DFT results

## zinc-blende InP (space group F-43m)
GW (G0W0@LDA) results
theoretical smallest direct gap: 1.002 eV
experiment: band gap 1.35 eV (cubic (-43m))

## TaNb2Si3C6 (space group P3m1)
PET-MAD-S 1.6 (machine-learned potential) results
mean atomic volume: 12 Å3/atom

## SnGe₄Si (space group P3m1)
GFN1-xTB (tight binding) results
remark: without LO-TO splitting
ω_max(Γ): 346 cm-1

## ordered Mg₀.₇₅Zn₀.₂₅O (space group R3̄m), under an applied pressure of 9 GPa
rigid-ion Morse (force field) results
mean atomic volume: 9 Å3/atom

## YSc2N3 (space group I4/mmm), +0.8% biaxial strain in the (001) plane
r²SCAN results
lattice parameter along the a axis: 3.327 Å
c lattice constant: 13.85 Å
ρ: 4.783 g/cm³
mean nearest-neighbour distance: 2.230 Å
shortest center-to-vertex distance in the Y coordination polyhedron: 2.353 Å
first-shell Y bond distance (max.): 2.389 Å

## collapsed tetragonal Ca122
RPBE results
density of electronic states g(E) within roughly 0.2 eV on either side of the Fermi level: 0.485 states/eV per atom

## Ga2PAs (space group Pmn21), +2.4% uniaxial strain along [010], other dimensions held
HSE06@PBE results
theoretical smallest direct gap: 1.688 eV
experiment: GaP0.5As0.5 (alloy, F-43m): smallest direct gap 2.04 eV (polycrystal, 1e+17 carriers per cm³, 300 K, electroreflectance)

## Zn2STe (space group R3m), +1.6% biaxial strain in the (0001) plane
PET-OMAD-S (machine-learned potential) results
remark: without LO-TO splitting
ω_max(Γ): 292 cm-1

## NbAs (space group I41md)
PET-OMAD-S+D3(BJ) (machine-learned potential) results
remark: without LO-TO splitting
ω_max(Γ): 294 cm-1
experiment: highest zone-centre phonon 268.2 cm⁻¹ (non-centrosymmetric body-centred tetragonal (NbAs type), single crystal, 300 K, polarized micro-Raman)

## TiW (space group Cmmm)
GGA-PBE results
remark: without LO-TO splitting
ω_max(Γ): 231 cm-1

## Cu2InGaO4 (space group Pnnm), +2% biaxial strain in the (100) plane
GGA-PBE results
remark: doubtful: the gap is so narrow that the bands may be inverted
m_e*: 0.43 m₀

## In₄GaYN₆ (space group Cm)
r²SCAN results
m_e*: 0.13 m₀

## Pd₃Ag₃Sn₂ (space group Pmm2)
PET-OMat-S (machine-learned potential) results
remark: without LO-TO splitting
ω_max(Γ): 171 cm-1

## AlGaO₃ (space group R3c)
GGA-PBE results
ΔE_f: -2.4 eV per atom

## AuBiS2 (space group P3m1)
LDA results
remark: doubtful: it includes the strain energy of another functional's geometry
ΔE_f: 0.0 eV per atom

## NaLiHg (space group P6̄m2)
RPBE results
Debye temperature from elastic wave velocities: 144.5 K

## Ti₂NbCo₈Cu (space group Pmm2), (001) biaxial strain, ε = +1%
r²SCAN results
lattice parameter along the a axis: 4.673 Å
b: 4.678 Å
c lattice constant: 6.507 Å
ρ: 8.447 g/cm³
mean nearest-neighbour distance: 2.418 Å
shortest center-to-vertex distance in the Co coordination polyhedron: 2.301 Å

## CuCd₄As₃ (space group P6̄m2), under an applied pressure of 1.5 GPa
GGA-PBEsol results
density of electronic states g(E) within roughly 0.2 eV on either side of the Fermi level: 0.321 states/eV per atom

## Mg₂Ni₄Ag₆B (space group Fd3̄m)
GGA-PBE results
mean atomic volume: 15 Å3/atom

## Ba₂ZrNbO₆ (space group P4/mmm), (100) biaxial strain, ε = -1.6%
GGA-PBEsol results
c lattice constant: 8.134 Å
ρ: 6.701 g/cm³
mean nearest-neighbour distance: 2.194 Å
shortest center-to-vertex distance in the Zr coordination polyhedron: 2.029 Å
first-shell Zr bond distance (max.): 2.082 Å
strain along the (100) plane normal: 0.961 %

## NaAg₃I₄ (space group P4̄3m), (001) biaxial strain, ε = +1.5%
GGA-PBE results
theoretical smallest direct gap: 1.768 eV

## rhombohedral Sb (space group R-3m), -2% biaxial strain in the (0001) plane
PBE+D3 results
mean atomic volume: 31 Å3/atom
experiment: unstrained Sb (R-3m): volume 30.20 Å³/atom (diffraction)

## HfO2 (space group Pca21)
LDA results
mean atomic volume: 11 Å3/atom
experiment: HfO2 (P21/c): volume 11.53 Å³/atom (diffraction)

## PtCoO2 (space group R-3m)
GGA-PBEsol results
mean atomic volume: 10 Å3/atom